Calculated properties

At the AM05 level, Ba5Ga5Cd (P-6m2) shows a density of states within about 0.4 eV of the Fermi level of 0.603 states/eV per atom. According to DFT-HSE06, wolframite TaInO4 (biaxially strained by -1% in the (001) plane) has a longest distance from O to its first shell of neighbours of 2.121 Å and a strain normal to the (001) plane of 0.894 %. At the DFT-PBEsol level, Sn2Mg4STe5 (P3m1) shows an elastic constant C33 of 79.88 GPa, an elastic constant C44 of 33.82 GPa, a Poisson's ratio (Hill average) of 0.271, a longitudinal speed of sound in a polycrystal of 4.066 km/s, a transverse speed of sound in a polycrystal of 2.280 km/s and an elastic Debye temperature of 254.1 K. According to DFT-r2SCAN, RbCoBiCl6 (P312) (spins alternating (0001) planes) (remark: doubtful: the cells may be in different spin or electronic states, so their differences needn't come from the stated change) has a calculated band gap of 0.00 eV. According to Stillinger-Weber (force field), CdHg4Se5 (I-4) (remark: without LO-TO splitting) has a top optical phonon of 232 cm⁻¹. At the DFT-PBEsol level, VSiCSn (Pmm2) shows a net moment of 0.69 μB per atom. According to DFT-PBEsol, Ag4PdCa5 (P4/mmm) (remark: without LO-TO splitting) has a top optical phonon of 219 cm⁻¹. According to DFT-PBEsol, Pd11Mn (Immm) (biaxially strained by -1.6% in the (001) plane) (remark: not the ground state) has a longest distance from Pd to its first shell of neighbours of 2.774 Å and a strain normal to the (001) plane of 2.314 %. According to MACE-MPA-0 (machine-learned potential), NbNi3 (P21/m) has a lowest optical phonon at the zone centre (negative if imaginary) of 97.74 cm⁻¹. At the mBEEF level, antiperovskite Ba3SnO (Pm-3m) (+2.4% biaxial strain in the (110) plane) shows a volume of 34.1 Å³ per atom. Experimentally, unstrained Ba3SnO (Pm-3m) has a volume of 32.34 Å³/atom (diffraction). At the DFT-PBEsol level, AlNi6 (R-3) shows a density of states within about 0.2 eV of the Fermi level of 1.383 states/eV per atom, a spin polarisation near the Fermi level of -20.98 % and a largest spin moment on one atom of 0.170 μB. According to DFT-PBEsol, Fe2ZnAl (I4/mmm) (no spin) has a density of states within about 0.4 eV of the Fermi level of 1.535 states/eV per atom and an energy relative to the ferromagnetic start of 284.0 meV per Fe atom. According to HSE06+D3(BJ), Ta2ReS6 (Cm) has a density of states within about 0.2 eV of the Fermi level of 0.284 states/eV per atom. At the DD-r2SCANH level, ZrPbSi2O7 (C2) shows a calculated band gap of 5.93 eV. According to WC, YScZn6 (P4/mmm) has a volume of 16.6 Å³ per atom. At the DFT-HSE06 level, RhIrMn3Se8 (Cm) (at a pressure of 1 GPa) (remark: not the ground state) shows a density of states within about 0.4 eV of the Fermi level of 0.171 states/eV per atom, a spin polarisation near the Fermi level of 89.82 % and a largest spin moment on one atom of 4.441 μB. According to TM, Hf2NbV3N6 (P3m1) has a density of states within about 0.4 eV of the Fermi level of 0.584 states/eV per atom. According to MGGAC, HfGeO4 (I41/a) (+6.75% shear strain between [110] and [001]) has a calculated smallest direct gap of 5.436 eV. At the N12-SX level, AlIn2P2As (Cm) (using the In2GaP2As cell parameters) shows a calculated smallest direct gap of 1.880 eV. According to WC, Nb2Hf2CN (P3m1) has a density of states within about 0.2 eV of the Fermi level of 0.665 states/eV per atom. According to DFT-HSE06, CoB (I41/amd) (-1% biaxial strain in the (001) plane) has a calculated band gap of 0.00 eV. As measured, unstrained CoB (Pnma) has a band gap of 0 eV (a metal, no gap). At the DFT-r2SCAN level, TiTa2NiAl8 (Pmm2) shows a volume of 15.2 Å³ per atom. According to DFT-HSE06, ZnO (P63mc) has a mean electron mass of 0.24 electron masses. Measurements on ZnO (wurtzite, P63mc) find an electron mass of 0.24 m_e. At the OFR2 level, AlZr3S (Cmcm) shows a density of states within about 0.2 eV of the Fermi level of 0.738 states/eV per atom.